First-principles data

Crystal; Space group; Case; Method; Remark; Result; measured
LaYAl6; P-6m2; -; PBEsol; -; formation energy -0.4 eV per atom; -
Sn4Se3STe4; -; 2D sheet; PBE; -; work function 5.2 eV; -
RbLaF4; R-3m; -; PET-MAD-S 1.6+D3(BJ) (machine-learned potential); -; "shear modulus (Hill average) 25.52 GPa; Young's modulus (Hill average) 65.13 GPa; elastic constant C11 97.04 GPa; elastic constant C12 42.80 GPa; elastic constant C13 25.45 GPa; elastic constant C33 67.81 GPa"; -
GaAlPAs; P3m1; (11-20) surface, 7.9 Å film; PET-OMAD-S (machine-learned potential); -; surface energy 0.7 J/m²; -
Cd3SeTe2; Imm2, no. 44; (010) face, 6.7 Å thin film; LDA; doubtful: it includes the strain energy of another functional's geometry; surface energy 0.4 J/m²; -
rock salt YN; Fm-3m, no. 225; -; PBEsol; -; volume 14 Å³ per atom; volume = 14.50 Å³/atom (diffraction)
hafnium zirconium molybdenum carbide Hf2ZrMoC4; C2/m, no. 12; (010) face, 8.1 Å thin film; PBE; -; work function 3.4 eV; -
AlInAsP; Pmm2, no. 25; neutral Al_As defect, supercell size: 32 atoms, reference: pure elements; PET-OMat-S (machine-learned potential); -; formation energy 2.7 eV; -
manganese antimonide MnSb; P6_3/mmc, no. 194; (11-20) face, 4.0 Å thin film; PBEsol; -; "density of states within about 0.2 eV of the Fermi level 0.659 states/eV per atom; spin polarisation near the Fermi level -21.55 %; largest spin moment on one atom 3.008 μB"; -
YNiAl; P-62m; (10-10) surface, 6.0 Å film; PET-OMat-S (machine-learned potential); -; surface energy 1.4 J/m²; -
WMo2AlN4; Cm; -; PET-OMat-S (machine-learned potential); -; formation energy -0.4 eV per atom; -
titanium zirconium chromium nitride Ti3ZrCrN5; Cm, no. 8; -; PBEsol; -; magnetic moment 0.2 μB per atom; -
Nb2CN; Imm2, no. 44; (100) face, 6.0 Å thin film; PBEsol; doubtful: it includes the strain energy of another functional's geometry; surface energy 3.1 J/m²; -
molybdenum sulfide MoS2; -; W_Mo defect in a sheet, 1 out of 12; PBE; -; ionization energy 5.9 eV; -
AlSe; C2/m; sheet, 3 layers; GLLB-SC; -; hole mass (harmonic mean over directions) 0.993 m_e; -
scandium tantalum aluminum nitride Sc3Ta3Al2N2; Amm2, no. 38; -; PBEsol; -; density of states within about 0.4 eV of the Fermi level 0.561 states/eV per atom; -
magnesium gallium aluminum oxide Mg2Ga3AlO8; R-3m, no. 166; -; SevenNet-l3i5+D3(BJ) (machine-learned potential); -; formation energy -2.4 eV per atom; -
diamond (C); -; Al_C defect, 1 out of 32; MACE-MPA-0 (machine-learned potential); -; substitution energy 5.4 eV; -
MnP-type ZrTe; Pnma; (100) surface, 7.4 Å film; PBE; -; surface energy 1.0 J/m²; -
ordered HgSe0.4Te0.6; Imm2, no. 44; -; PBE; -; formation energy -0.2 eV per atom; -
Hg4ZnTe5; R3m; (11-20) surface, 4.5 Å film; LDA; -; ionization energy 5.3 eV; -
Zn3Be3Se3Te2S; P31m, no. 157; -; PBE; -; hole mass (harmonic mean over directions) 0.389 m_e; -
M'-type TaYO4; -; (010) face, 11.1 Å thin film; LDA; doubtful: it includes the strain energy of another functional's geometry; surface energy 1.0 J/m²; -
platinum palladium silicide PtPdSi2; Pmc2_1, no. 26; (010) face, 12.2 Å thin film; LDA; -; work function 4.9 eV; -
chromium vanadium oxide CrVO4; I4_1md, no. 109; -; SevenNet-0 (machine-learned potential); -; lowest optical phonon at the zone centre (negative if imaginary) -122.2 cm⁻¹; -
Si2N2O; Cmc2_1, no. 36; (010) face, 8.3 Å thin film; LDA; -; ionization energy 6.6 eV; -
AlCu; R-3m; neutral Cu-on-Al antisite, 32-atom cell; PBE; -; "mean outward shift of the defect site's first shell of neighbours -0.019 Å; largest shift of a host atom 0.053 Å"; -
aluminum copper indium oxide AlCu2InO4; P-3m1, no. 164; -; HSE06; -; computed smallest direct gap 3.171 eV; -
PbMgSSe; R3m; Ga substituting for Pb, 1 in 7; PBEsol; -; substitution energy 0.8 eV; -
Cu2Sb-type AlMnGe; -; neutral Al_Mn defect, 24-atom host supercell; PBEsol; -; "density of states within about 0.4 eV of the Fermi level 0.512 states/eV per atom; spin polarisation near the Fermi level -30.18 %; net spin moment of the cell 11.35 μB; largest spin moment on one atom 1.974 μB"; -
B11 AgZr; P4/nmm, no. 129; (001) face, 19.6 Å thin film; PBEsol; -; "mean distance to the nearest neighbour 2.867 Å; distance between the film's outermost nuclei 17.52 Å; shortest distance between two atoms 2.838 Å"; -
cobalt nickel silicide CoNi2Si6; Immm, no. 71; (100) face, 7.6 Å thin film; PBE; doubtful; density of states within about 0.2 eV of the Fermi level 0.255 states/eV per atom; -